Crystal & Space group & Case & Theory & Remark & Result & experiment \\
\hline
Bi7O5F11 & C2 & - & r²SCAN & - & electron effective mass m* 0.98 m0 & - \\
Fe$_2$Co$_2$Cu$_5$Au$_3$ & Cm & in the Fe$_2$Co$_2$Ni$_5$Au$_3$ lattice & HSE & - & computed band-gap energy 0.00 eV & - \\
PbV$_2$O$_6$ & P$\bar{3}$1m & - & rSCAN & doubtful: it includes the strain energy of another functional's geometry & ΔH$_f$ -2.29 eV/atom & PbV2O6 (Pnma): formation enthalpy = -1842 kJ/mol (room-temperature solution calorimetry) \\
TaRu8 & I4/mmm & +1% uniaxial strain along [001] & LDA & - & density of states N(E) averaged over approximately E$_F$ ± 0.2 eV 1.153 states/eV per atom & - \\
KMnF$_2$Cl$_2$ & P4/mmm & - & GGA-PBEsol & - & ΔH$_f$ -2.00 eV/atom & - \\
UPt$_2$In & I4/mmm & +3% biaxial (001) strain at constant perpendicular cell length & r²SCAN & - & computed band-gap energy 0.00 eV & - \\
C$_8$O$_4$Se$_2$ & Pnnm & - & r2SCAN+D4 & - & volume 14.8 Å^3/atom & volume = 15.39 Å³/atom (diffraction) \\
Na$_2$LiCoH$_6$ & Fm$\bar{3}$m & - & GGA-PBEsol & without LO-TO splitting & maximum zone-center phonon frequency (no LO-TO splitting) 1908 cm⁻¹ & - \\
Ag$_8$Si & I4/mmm & - & MS-B86bl & doubtful: it includes the strain energy of another functional's geometry & ΔH$_f$ 0.08 eV/atom & - \\
Ni$_3$Fe & P6$_3$/mmc & - & HSE & - & volume 11.2 Å^3/atom & Ni3Fe (Pm-3m): volume = 11.14 Å³/atom (diffraction) \\
Sn$_3$S$_2$Te & Immm & - & r²SCAN & - & ρ$_{calc}$ 5.585 g cm⁻³; average nearest-neighbor distance ⟨d$_{NN}$⟩ 2.924 angstrom; lattice parameter a 4.234 angstrom; cell length b 6.065 angstrom; lattice parameter c 12.69 angstrom; average Sn-site bond length (6 nearest neighbors) 3.009 angstrom & - \\
AuScO$_2$ & R$\bar{3}$m & - & GGA-PBEsol & - & minimum optical phonon frequency ω$_{min}$ at the Γ point (imaginary modes negative) 111.1 cm⁻¹; mean clamped-ion dielectric constant 7.627; n$_{avg}$ (long-wavelength limit, mean over directions) 2.762 & - \\
CuZnS$_2$O$_8$ & C2/m & +0.75% biaxial strain parallel to (001) & HSE & - & computed band-gap energy 3.11 eV & - \\
AgBC$_4$N$_4$ & P$\bar{4}$3m & uniaxially strained by +0.8% along [001] & HSE & doubtful & direction-averaged hole mass m$_h$ (harmonic mean) 4.962 m0 & - \\
double perovskite Cs$_2$NaYbCl$_6$ & - & +1.2% biaxial strain parallel to (001) & PET-OMat-S (machine-learned potential) & - & volume 32.2 Å^3/atom & - \\
LiRhCo$_2$C & P4/mmm & - & SevenNet-0 (machine-learned potential) & - & G$_{Hill}$ 47.69 GPa; Young's modulus E in the Hill approximation 129.4 GPa; C$_{11}$ 256.5 GPa; C$_{12}$ 87.66 GPa; C$_{13}$ 79.47 GPa; C$_{33}$ 364.4 GPa & - \\